Computed values

Calculations on Ba<sub>2</sub>MgSb<sub>2</sub> (space group No. 36) with r2SCAN yield a theoretical density of 4.645 g/cc, a mean nearest-neighbour distance of 3.134 Å, a unit-cell parameter a of 4.918 Å, a unit-cell edge length b of 18.43 Å, a unit cell dimension c of 8.561 Å and an avg. 1NN shell distance (Sb site) of 3.330 Å. Calculations on BaMgOPo (space group P63mc) (+2% biaxial strain in the (0001) plane) with PBEsol yield an E(ε) − E(0) of 5.399 meV per atom and a mean in-plane stress σ<sub>∥</sub> (positive = tensile) of 1.620 GPa. With PBEsol, we obtain for Sc<sub>3</sub>PdAl<sub>3</sub>Si<sub>2</sub> (space group No. 189) a bulk elastic modulus of 115 GPa. With HSE06, we obtain for Sn2In2Te5 (space group Cm) a calculated band-gap energy of 0.00 eV. With r2SCAN, we obtain for Ni<sub>3</sub>Ge (space group No. 194) (-2.4% uniaxial strain along [1-100]) a unit-cell parameter a of 4.945 Å, a unit cell dimension c of 4.062 Å, a theoretical density of 9.442 g/cc, a mean nearest-neighbour distance of 2.460 Å, a smallest first-neighbour distance of nickel of 2.459 Å and a maximum first-shell Ni–neighbour separation r<sub>max</sub> of 2.538 Å. Calculations on SnGe<sub>5</sub>N<sub>8</sub> (space group No. 216) with r2SCAN yield a lowest zone-center optical phonon frequency (negative if imaginary) of 154.5 1/cm, a directionally averaged lattice thermal conductivity κ<sub>L</sub> at room temperature of 31.90 W/(m·K) and an isotropic average of the lattice thermal conductivity tensor at room temperature in the absence of isotopic disorder of 33.56 W/(m·K). Calculations on LaZnN (space group No. 131) with PBEsol yield an elastic stiffness constant C<sub>33</sub> of 135.1 GPa, an elastic stiffness constant C<sub>44</sub> of 55.41 GPa, a direction-averaged ω<sub>p</sub> of 4.125 eV, a free-carrier plasma energy in the ab plane of 4.605 eV, a ħω_p,c of 2.941 eV and a direction-averaged resistivity scaling figure of merit (ρ<sub>0λ</sub>) of 14.10 10⁻¹⁶ Ω m². Calculations on cesium zirconium chloride (space group No. 164) (+1.5% uniaxial strain along [1-100]) with MS1 yield a calculated minimum vertical band gap of 4.192 eV. In the lab, Cs2ZrCl6 (Fm-3m) shows an optical gap of 4.77 eV (nanostructure, UV-visible absorption onset). With DD-r2SCANH, we obtain for InGeCrF<sub>6</sub> (space group No. 143) a calculated band-gap energy of 4.49 eV. Calculations on SrMg<sub>2</sub>Bi<sub>2</sub> (space group No. 139) with HSE06 yield a lowest zone-center optical phonon frequency (negative if imaginary) of 50.14 1/cm. With PBEsol, we obtain for Cd3SnS2Te2 (space group P3m1) (at 6 GPa) a lowest zone-center optical phonon frequency (negative if imaginary) of -36.01 1/cm. With rev-vdW-DF2+SOC, we obtain for ZrAl<sub>2</sub>Mn<sub>3</sub> (space group No. 123) an average DOS within approximately ±0.2 eV of the Fermi level of 1.034 states/eV per atom and a largest orbital moment magnitude on any atom of 0.026 μ_B. With MACE-MPA-0 (machine-learned potential), we obtain for Hf<sub>3</sub>PtS<sub>7</sub>Te (space group No. 160) a bulk elastic modulus of 45 GPa. Calculations on Th3Te3H3IBr2 (space group Cm) with HSE06+D3(BJ) yield a bulk elastic modulus of 38 GPa. Calculations on Au2Ga2S3Se (space group P3m1) (at 3 GPa) with r2SCAN+rVV10 yield an atomic volume of 22.3 Å³/atom. Calculations on FeCu<sub>2</sub>Ga<sub>4</sub> (space group No. 139) (on the lattice of FeCu2Al4) with r2SCAN (remark: doubtful: the cells may be in different spin or electronic states, so their differences needn't come from the stated change) yield an average DOS within approximately ±0.2 eV of the Fermi level of 0.275 states/eV per atom. With PBEsol, we obtain for SrV<sub>2</sub>PdS<sub>8</sub> (space group No. 147) a bulk elastic modulus of 43 GPa. Calculations on TaCuGe (space group No. 194) (on the lattice of ZrCuGe) with PBEsol yield an average DOS within approximately ±0.2 eV of the Fermi level of 0.453 states/eV per atom, a direction-averaged ω<sub>p</sub> of 3.264 eV, a free-carrier plasma energy in the ab plane of 2.753 eV, a ħω_p,c of 4.097 eV, a direction-averaged resistivity scaling figure of merit (ρ<sub>0λ</sub>) of 18.61 10⁻¹⁶ Ω m² and a (ρλ)_ab of 23.86 10⁻¹⁶ Ω m². Calculations on MgTiN<sub>2</sub> (space group No. 141) with LDA yield an E<sub>form</sub> of -1.68 eV/atom. Calculations on ScRu<sub>2</sub>GeP (space group No. 107) with TPSS yield an E<sub>form</sub> of -0.76 eV/atom. With r2SCAN, we obtain for TiSn3O8 (space group Immm) an atomic volume of 11.7 Å³/atom. Calculations on La<sub>4</sub>Ge<sub>2</sub>Br<sub>3</sub>Cl (space group No. 8) with HSE06+D3(BJ) yield a calculated band-gap energy of 0.69 eV. Calculations on MnNiPdSe<sub>6</sub> (space group No. 149) with r2SCAN+rVV10 (remark: not the ground state) yield a unit-cell parameter a of 6.267 Å, a unit cell dimension c of 5.217 Å, a theoretical density of 6.492 g/cc and a mean nearest-neighbour distance of 2.425 Å. With SCAN, we obtain for anti-Ruddlesden-Popper Ca<sub>4</sub>Sb<sub>2</sub>O (space group No. 139) a calculated band-gap energy of 1.22 eV.